{"compound": "La₆TiNbBi₁₀", "space_group": "P3̄1m", "method": "DFT-PBEsol", "E_form [eV/atom]": -0.79}
{"compound": "ScBi₂SeS₃Cl", "space_group": "Cm", "system": "+1.5% biaxial strain in (001), no Poisson relaxation", "method": "DFT-PBEsol", "remark": "doubtful: it relaxed to a cell whose proportions differ from the given one's by over 8%", "energy relative to the unstrained structure [meV per atom]": 3.575, "mean in-plane stress (negative in compression) [GPa]": 1.857}
{"compound": "wurtzite AlP", "system": "biaxial ε∥ = -0.75%, (0001) plane", "method": "DFT (LDA)", "ε(0)": 10.6, "experimental value": "unstrained AlP (zincblende, F-43m): static permittivity 9.8 (298 K)"}
{"compound": "Ti₃GeO", "space_group": "Pm3̄m", "system": "fixed Ti₃PbO cell", "method": "DFT-PBEsol", "electronic density of states near the Fermi level (within about 0.2 eV) [states/eV per atom]": 1.334, "spin polarisation in the vicinity of the Fermi level [%]": 7.83, "maximum local spin moment [μ_B]": 0.413}
{"compound": "Ta3V7FeAl", "space_group": "P3m1", "method": "SevenNet-0 (machine-learned potential)", "volume [Å^3/atom]": 14.7}
{"compound": "Ru3ZnSi2", "space_group": "P4/mmm", "method": "DFT (r2SCAN)", "cell length a [Å]": 2.917, "lattice constant c [Å]": 8.978, "crystal density [g/cc]": 9.232, "average nearest-neighbor distance [Å]": 2.498, "minimum first-shell distance around Zn [Å]": 2.649, "largest Zn–ligand distance in the first coordination shell [Å]": 2.976}
{"compound": "Ca₂SnO₄", "space_group": "I4/mmm", "method": "DFT (r2SCAN)", "volume [Å^3/atom]": 13.8, "experimental value": "Ca2SnO4 (Pbam): volume 13.02 Å³/atom (diffraction)"}
{"compound": "Sc₂Cu₉Ga", "space_group": "P4/mmm", "method": "HISS", "electronic density of states near the Fermi level (within about 0.4 eV) [states/eV per atom]": 0.344}
{"compound": "AlBN2", "space_group": "P3m1", "system": "+0.75% biaxial strain in the (0001) plane", "method": "DFT-PBEsol", "energy relative to the unstrained structure [meV per atom]": 1.478, "mean in-plane stress (negative in compression) [GPa]": 4.035}
{"compound": "MgScIr₄", "space_group": "F4̄3m", "method": "MACE-MPA-0 (machine-learned potential)", "shear modulus (VRH average) [GPa]": 66.81, "E_VRH [GPa]": 180.4, "C11 [GPa]": 271.8, "C12 [GPa]": 165.1, "C44 [GPa]": 77.66, "νH": 0.350}
{"compound": "KGaGeO₄", "space_group": "I4̄", "system": "-2% axial strain in the [110] direction", "method": "CHGNet 0.3.0 (machine-learned potential)", "volume [Å^3/atom]": 17.1}
{"compound": "Cu₄Si", "space_group": "I4/m", "method": "DFT-PBEsol", "E_form [eV/atom]": -0.09}